DFT results

BN, sheet, +1.2% uniaxial strain along a shortest lattice vector by r2SCAN meta-GGA -> lowest optical-branch frequency at the BZ center (negative for an imaginary mode) 829.8 cm^-1
Ag3 Br1 I2 (space group P-6m2) by DFT (PBE) -> lowest optical-branch frequency at the BZ center (negative for an imaginary mode) -30.66 cm^-1
S1 Se1 Ti1, sheet by r2SCAN meta-GGA (remark: doubtful) -> work function φ 5.5 eV
Be3 Hg2 Te6 Zn1 (space group P3m1) by PET-MAD-S 1.6 (machine-learned potential) -> single-crystal elastic constant C44 21.18 GPa
hexagonal delafossite ScCuO2, under biaxial strain of +1.6% in the (0001) plane by HSE06 hybrid DFT (remark: doubtful: the step to a band edge, which was taken from another method's bands, may not hold here) -> theoretical Eg^dir 3.879 eV [measured: unstrained ScCuO2 (3-layer polytype, R-3m): optical gap 3.88 eV (powder, UV-vis absorption spectra)]
rock-salt TiN, uniaxially strained by +1.5% along [111] by rev-vdW-DF2 -> DOS near EF (about ±0.2 eV) 0.426 states/eV per atom, mean carrier speed at the Fermi energy 6.956 10⁵ m/s, strain energy 2.727 meV/atom, uniaxial stress (tension positive) 6.243 GPa
Ge2 Si4 Ta3 (space group C2), uniaxially strained by -2% along [100] by PET-OMat-S (machine-learned potential) -> V/N 15 Å³/atom
Ir1 Ni2 Pt1 Si4 (space group Pm) by r2SCAN meta-GGA -> d_min(Ir–first shell) 2.323 Å, distance from Ir to its farthest first-shell neighbor 2.844 Å
B2 TiRu, under biaxial strain of +3.6% in the (111) plane by r2SCAN meta-GGA (remark: without LO-TO splitting) -> maximum zone-center phonon frequency (no LO-TO splitting) 237 cm^-1
rock-salt CoO by revPBE (remark: not the ground state) -> DOS near EF (about ±0.2 eV) 1.913 states/eV per atom, mean carrier speed at the Fermi energy 0.990 10⁵ m/s, spin polarisation in the vicinity of the Fermi level -83.85 %, maximum site-projected spin moment 2.643 μ_B [measured: ordered moment 3.7 μB (rock salt, for Co)]
HfSiO4 (space group P-6m2), -2% biaxial strain in the (10-10) plane by r2SCAN meta-GGA (remark: without LO-TO splitting) -> maximum zone-center phonon frequency (no LO-TO splitting) 1229 cm^-1 [measured: unstrained HfSiO4 (I41/amd): highest zone-centre phonon 1022 cm⁻¹ (powder, Raman spectroscopy)]
Al2 F8 K1 Tl1 (space group Cmmm) by vdW-DF-cx -> electron effective mass m* 0.73 m_0
Bi2 Fe1 Se4, sheet by WC -> work function φ 4.8 eV
post-perovskite CaIrO3, under biaxial strain of -1% in the (001) plane by RPBE -> net spin moment 0.1 μ_B/atom [measured: unstrained CaIrO3 (Cmcm): saturation moment per atom 0.008 μB (polycrystal, 5 K, SQUID magnetometry)]
Mo2 N3 W1 (space group P-3m1), uniaxially strained by -3% along [1-100] by MACE-MPA-0 (machine-learned potential) -> strain energy 16.50 meV/atom, uniaxial stress (tension positive) -18.16 GPa
A15 V3Al, ferromagnetic by DFT (PBE) -> DOS near EF (about ±0.2 eV) 1.804 states/eV per atom, spin polarisation in the vicinity of the Fermi level -0.48 %, maximum site-projected spin moment 0.229 μ_B